GdBiI₆ (P3̄1c, No. 163) by r2SCAN+rVV10 -> mass per unit volume 5.44 g/cc, formation energy with respect to competing phases 2 meV/atom, E_coh 3.00 eV/atom
RbNiO₂ (C2/m, No. 12) by r²SCAN -> volume per atom 12.8 Å^3/atom
Hf₂SiS₆ (P3̄1m, No. 162) by r2SCAN+D4 -> net magnetic moment μ 0.00 μB/atom
La2Bi2Ti3O12 (Fmm2) by r²SCAN -> modulus of rigidity 67 GPa, E 165 GPa
Y₅Ni₄ (Immm, No. 71) by r²SCAN -> mass per unit volume 5.80 g/cc, formation energy with respect to competing phases 20 meV/atom, E_coh 4.67 eV/atom, N(EF) 0.77 per eV per atom
KLi4Br5 (I-4) by r2SCAN+rVV10 -> mass per unit volume 2.79 g/cc, formation energy with respect to competing phases 55 meV/atom, E_coh 3.21 eV/atom
Ba₂Fe₃O₇ (R3m, No. 160) by r2SCAN+U -> net magnetic moment μ 0.00 μB/atom
K₂AgVS₄ (Fddd, No. 70) by HSE -> calculated minimum direct band gap 2.06 eV
LiSiBO₄ (I4̄, No. 82) by GGA-PBE -> mass per unit volume 2.69 g/cc, formation energy with respect to competing phases 64 meV/atom, E_coh 6.06 eV/atom
Na₅MgSiAs (Pmmn, No. 59) by GGA-PBE -> enthalpy of formation -0.23 eV/atom
iron monosilicide (I4̄m2, No. 119) by r²SCAN -> volume per atom 13.2 Å^3/atom
Ni(NH3)2Br2 (Imm2) by r2SCAN+rVV10 -> largest local moment 1.49 μ_B, saturation magnetisation μ_0M_s 0.00 T, magnetic energy difference ΔE = E_other − EFM (lowest-energy other order) -102 meV per magnetic atom
CsCl-type barium sulfide by r²SCAN -> enthalpy of formation -2.24 eV/atom; vs experiment: BaS (Fm-3m): formation enthalpy -460 kJ/mol, or -2.384 eV/atom (298 K, tabulated standard enthalpy)
MgMn2O4 (Imma) by GGA-PBE -> mass per unit volume 4.45 g/cc, formation energy with respect to competing phases 13 meV/atom, E_coh 5.07 eV/atom, N(EF) 0.04 per eV per atom
TaMoO₄ (P2/c, No. 13) by r2SCAN+rVV10 -> largest local moment 1.50 μ_B, saturation magnetisation μ_0M_s 0.00 T
Ni₃Al₂Si₅ (I4/mmm, No. 139), without spin polarization by r²SCAN -> mass per unit volume 4.67 g/cc, E_coh 4.71 eV/atom, N(EF) 0.23 per eV per atom
lutetium oxychloride (P3̄m1, No. 164) by G0W0 from r2SCAN -> lowest direct Eg^QP (G0W0 from r2SCAN) 7.19 eV, G₀W₀/r²SCAN gap difference Eg(direct) − Eg(fundamental) 0.18 eV
RbGaSe2 (C2/c) by r²SCAN -> mass per unit volume 4.29 g/cc, formation energy with respect to competing phases -69 meV/atom, E_coh 3.31 eV/atom
Nb₂Ni₃Ge (P6₃/mmc, No. 194) by r²SCAN -> mass per unit volume 9.04 g/cc, formation energy with respect to competing phases 24 meV/atom, E_coh 5.50 eV/atom, N(EF) 0.52 per eV per atom
MnFe3N4 (P3m1) by r²SCAN -> largest local moment 3.19 μ_B, saturation magnetisation μ_0M_s 0.00 T, Fermi-level spin polarization magnitude 0.0 %
Sr3CaMn2O8 (P4mm) by r2SCAN+U -> mass per unit volume 5.13 g/cc, formation energy with respect to competing phases 9 meV/atom
Mn2TiO4 (Fddd) by r2SCAN+U -> maximum altermagnetic splitting ΔE_max 0.70 eV, avg. altermagnetic splitting ΔE_avg 0.135 eV, energy of the lowest non-altermagnetic order relative to the lowest altermagnetic order 10.7 meV per magnetic atom
EuAu₂ (P6/mmm, No. 191) by GGA-PBE -> largest local moment 6.78 μ_B, saturation magnetisation μ_0M_s 1.11 T, Fermi-level spin polarization magnitude 48 %, magnetic energy difference ΔE = E_other − EFM (lowest-energy other order) 6 meV per magnetic atom
Rb₂CoPtF₆ (P4/mmm, No. 123) by r2SCAN linear response, Monte Carlo -> Néel point calculated by the linear-response method 442 K